| Crystal | Space group | experiment | Functional | Average volume per atom [Å³/atom] |
|---|---|---|---|---|
| Sr₆YAlB₆O₁₈ | R3̄, rhombohedral | - | r²SCANh | 12 |
| NiLa₃Cl₃ | I4₁32, cubic | - | r²SCAN+rVV10 | 29 |
| K₄PdP₂O₈ | P1̄, triclinic | - | r²SCAN+rVV10 | 14 |
| Ga5SnSb3Te | P1 | - | r²SCAN+rVV10 | 29 |
| ternary skutterudite Rh2Ge3Se3 | R-3 | - | r2SCAN meta-GGA | 20 |
| skippenite (Bi2TeSe2) | R-3m | volume = 29.43 Å³/atom (diffraction) | r²SCAN+D4 | 31 |
| Si₂Te | Cmcm, orthorhombic | - | HSE06 hybrid DFT | 27 |
| Te₂Se | P6₃mc, hexagonal | - | r2SCAN meta-GGA | 32 |